DFT results

GGA-PBEsol predicts that Zr2HfC3 in P3m1, trigonal has a volume of 15.9 Å³ per atom.
r²SCAN gives lithium niobite (NbLiO2) a volume of 9.5 Å³ per atom. In the lab, it shows a volume of 9.66 Å³/atom (diffraction).
PET-MAD-S 1.6 (machine-learned potential) predicts that Hf4CN2 in I-4m2 has a volume of 13.5 Å³ per atom.
SevenNet-0 (machine-learned potential) gives V2CGe in P63/mmc a volume of 11.9 Å³ per atom.
r²SCAN predicts that ZnO in P4_2/mnm, tetragonal has a volume of 12.4 Å³ per atom. Measurements on ZnO (P63mc) find a volume of 11.90 Å³/atom (298 K, diffraction).
r²SCAN predicts that ordered ZnSe0.25S0.5Te0.25 in Cm, monoclinic has a volume of 22.5 Å³ per atom.
r²SCANh gives kesterite CdCu2GeS4 a volume of 19.8 Å³ per atom. When CdCu2GeS4 (Pmn21) is measured, the volume is 19.85 Å³/atom (diffraction).
CHGNet 0.3.0 (machine-learned potential) predicts that Au2Pt in C2/m, monoclinic (-1.2% [100] uniaxial strain) has a volume of 17.3 Å³ per atom.